First-principles data

## CdO5V2 (space group Pmmn, #59)
r2SCAN+rVV10 results
average volume per atom: 12.1 Å^3/atom

## Ca5Ga2Ni13 (space group P-3m1, #164)
r2SCAN+rVV10 results
average volume per atom: 16.8 Å^3/atom

## K2Na4Ir2O7 (space group C2/m)
DFT-r2SCAN results
mass per unit volume: 4.55 g/cm3
cohesive energy: 4.01 eV/atom

## AgBiCs2I6 (space group Fm-3m, #225)
DFT-PBE results
magnetization M: 0.00 μ_B/atom

## Hg3O8Re2S2 (space group R-3m, #166)
DFT-HSE06 results
computed smallest valence-to-conduction band separation at the same k-point: 4.87 eV
computed band gap including spin-orbit coupling: 4.83 eV
mass per unit volume: 5.65 g/cm3
formation energy with respect to competing phases: -20 meV per atom

## Cs2Se5Si2 (space group I-42m, #121)
HSEsol results
computed smallest valence-to-conduction band separation at the same k-point: 3.14 eV
mass per unit volume: 3.81 g/cm3
formation energy with respect to competing phases: 22 meV per atom

## Cs3W2Br9 (space group R3m)
r2SCAN+rVV10 results
mass per unit volume: 5.44 g/cm3
formation energy with respect to competing phases: 22 meV per atom
cohesive energy: 3.56 eV/atom

## Ca5Mn2O8 (space group Immm, #71)
r2SCAN+U results
average volume per atom: 13.3 Å^3/atom

## Na2ZnO2 (space group Pbcn)
DFT-r2SCAN results
mass per unit volume: 3.68 g/cm3
formation energy with respect to competing phases: -2 meV per atom
cohesive energy: 3.40 eV/atom

## Al3Br15La2 (space group R32, #155)
DFT-HSE06 results
computed energy gap: 4.98 eV

## BiNaO8W2 (space group P-1, #2)
DFT-HSE06 results
computed energy gap: 4.58 eV
measured: BiNaO8W2 (alloy, I41/a): band gap = 3.6 eV (10 K, optical transmission)

## FeNaO2 (space group Cc, #9)
r2SCAN+U results
average volume per atom: 13.4 Å^3/atom
measured: FeNaO2 (Pna21): volume = 13.60 Å³/atom (diffraction)